compound & symmetry & functional & result & expt. \\
\hline
yellow-phase CsSnI3 & Pnma & r²SCANh & lattice constant a 10.590 Å; lattice constant b 4.769 Å; lattice constant c 17.936 Å & a = 10.35, b = 4.763, c = 17.684 Å (300 K, X-ray diffraction, on the paper's own axes) \\
Cs1 Er1 Te3 Zn1 & #63 & vdW-DF2 & volume 39 Å³/atom & volume 35.01 Å³/atom (153 K, diffraction) \\
cubic Laves phase PrPt$_2$ & - & AM05 & energy of formation -1.0 eV/atom & - \\
Eu1 P2 Zn2 & #164 & rev-vdW-DF2 & energy of formation -0.8 eV/atom & - \\
stibnite Sb2S3 & Pnma & PBE & isotropic shear modulus 8.30 GPa; isotropic Young's modulus 21.2 GPa; isotropic Poisson's ratio 0.278; elastic constant C11 11.5 GPa; elastic constant C12 8.0 GPa; elastic constant C13 7.1 GPa & - \\
B2 ScAg & Pm-3m & HSE06 & energy of formation -0.3 eV/atom & formation enthalpy -52.5 kJ/mol \\
O4 W1 Zn1 & #13 & rev-vdW-DF2 & energy of formation -2.1 eV/atom & formation enthalpy -293 kcal/mol (298 K) \\
B1 Li1 O2 & #14 & PBE+D3 & energy of formation -2.4 eV/atom & formation enthalpy -1032.2 kJ/mol (298.15 K) \\